{"formula": "LaYAl₂In₂", "sg": "P3̄m1, #164", "xc": "PET-OMAD-S (machine-learned potential)", "cell volume per atom [Å3/atom]": 24}
{"formula": "LuSi₂NbO₈", "sg": "I4̄m2, #119", "xc": "PET-OMat-S (machine-learned potential)", "cell volume per atom [Å3/atom]": 11}
{"formula": "Ba₂LaBiO₆", "sg": "C2/m, #12", "case": "-3% uniaxial strain along [010]", "xc": "HSE12", "cell volume per atom [Å3/atom]": 17}
{"formula": "K₂CdSiS₄", "sg": "I4̄2m, #121", "xc": "PET-OMAD-S (machine-learned potential)", "cell volume per atom [Å3/atom]": 23}
{"formula": "K₂AgIrCl₆", "sg": "P3̄m1, #164", "xc": "r2SCAN", "cell volume per atom [Å3/atom]": 28}
{"formula": "Ba2SrV2O8", "sg": "R-3m", "xc": "OFR2", "cell volume per atom [Å3/atom]": 15}
{"formula": "Ba₃InO", "sg": "Pm3̄m, #221", "xc": "SevenNet-0 (machine-learned potential)", "cell volume per atom [Å3/atom]": 34}
{"formula": "ferroelectric LiNbO₃", "sg": "R3c, #161", "case": "+2% biaxial strain in the (0001) plane", "xc": "PBEsol", "cell volume per atom [Å3/atom]": 11, "measured": "unstrained LiNbO3 (R3c): volume = 10.63 Å³/atom (293 K, diffraction)"}
{"formula": "Sc₄AsS₃", "sg": "I4/mmm, #139", "xc": "LDA", "cell volume per atom [Å3/atom]": 17}
{"formula": "YTlSSe", "sg": "P6̄m2, #187", "xc": "optB88-vdW", "cell volume per atom [Å3/atom]": 28}
{"formula": "ordered In₀.₅Al₁.₅NSb", "sg": "R3m, #160", "xc": "PET-OMAD-S (machine-learned potential)", "cell volume per atom [Å3/atom]": 20}
{"formula": "ZrPd₂", "sg": "Fmmm, #69", "xc": "HISS", "cell volume per atom [Å3/atom]": 17}
{"formula": "MgZn₂Se₃", "sg": "Cm, #8", "xc": "HSE06", "cell volume per atom [Å3/atom]": 24}
{"formula": "theta-Al₂O₃", "case": "+1% biaxial strain in the (001) plane", "xc": "rigid-ion Morse (force field)", "cell volume per atom [Å3/atom]": 9, "measured": "unstrained Al2O3 (C2/m): volume = 9.37 Å³/atom (diffraction)"}
{"formula": "ScRhNiLi", "sg": "F4̄3m, #216", "xc": "r2SCAN", "cell volume per atom [Å3/atom]": 14}
{"formula": "Ga₂NP", "sg": "P3m1, #156", "xc": "PET-OMat-S+D3(BJ) (machine-learned potential)", "cell volume per atom [Å3/atom]": 16}